Simulation summary

Compound & Symmetry & System & Method & Remark & Result & measured \\
\hline
vanadyl molybdate (VMoO$_{5}$) & - & sheet, +2% uniaxial strain in its plane, at right angles to a shortest lattice vector & HSE03 & doubtful & max. atomic spin moment m$_{s}$ 0.647 Bohr magnetons & - \\
CdCl2-type nickel(II) chloride & - & at 1.5 GPa & PBE+D3(BJ) & - & max. atomic spin moment m$_{s}$ 1.437 Bohr magnetons & NiCl2 (R-3m) at ambient pressure: ordered moment = 2.11 μB (for Ni) \\
monoclinic RbFeGe$_{3}$O$_{8}$ & C2, no. 5 & - & PBE+U & - & max. atomic spin moment m$_{s}$ 4.250 Bohr magnetons & - \\
HgCr2S4 & Fd-3m & -3% uniaxial strain along [110] & r²SCAN & - & max. atomic spin moment m$_{s}$ 3.034 Bohr magnetons & unstrained HgCr2S4 (Fd-3m): ordered moment = 2.71 μB (for Cr, 4.2 K) \\
cubic Al4 Fe1 Hg1 O8 & F-43m & - & r²SCAN+rVV10 & - & max. atomic spin moment m$_{s}$ 3.605 Bohr magnetons & - \\
cubic Rb$_{2}$AgCrF$_{6}$ & Fm$\bar{3}$m, no. 225 & - & LDA & - & max. atomic spin moment m$_{s}$ 2.989 Bohr magnetons & - \\
Mn3Ru4AgO12 & Im-3 & - & r²SCAN & - & max. atomic spin moment m$_{s}$ 3.860 Bohr magnetons & - \\
SrCaTiMnO6 & Pmmm & +1.5% biaxial strain in the (001) plane & RPBE & - & max. atomic spin moment m$_{s}$ 2.613 Bohr magnetons & - \\
spinel zinc thiochromite & - & -1.5% uniaxial strain along [001] & LDA & - & max. atomic spin moment m$_{s}$ 2.760 Bohr magnetons & - \\
Cs6CoZnCl10 & I-42m & at 3 GPa & GGA-PBEsol & - & max. atomic spin moment m$_{s}$ 2.286 Bohr magnetons & - \\
Gd5Ni6In11 & Cmmm & - & PBE+U & - & max. atomic spin moment m$_{s}$ 6.930 Bohr magnetons & - \\
tetragonal SrMnCu$_{8}$Ga$_{4}$ & I4/mcm, no. 140 & - & GGA-PBE & - & max. atomic spin moment m$_{s}$ 3.370 Bohr magnetons & - \\
Na2NiCl4 & I41/amd & +1.5% biaxial strain in the (001) plane & GGA-PBEsol & - & max. atomic spin moment m$_{s}$ 1.431 Bohr magnetons; energy relative to the unstrained structure 1.339 meV per atom; mean in-plane stress (negative in compression) 0.581 GPa & - \\
orthorhombic LuNiGe$_{3}$ & Cmmm, no. 65 & - & GGA-PBE & - & max. atomic spin moment m$_{s}$ 0.000 Bohr magnetons & - \\
monoclinic lithium nickelate (LiNiO$_{2}$) & C2/m, no. 12 & - & r²SCAN & - & max. atomic spin moment m$_{s}$ 0.826 Bohr magnetons & - \\
trigonal GdNbV$_{4}$ & P$\bar{3}$m1, no. 164 & - & PBE+U & - & max. atomic spin moment m$_{s}$ 7.000 Bohr magnetons & - \\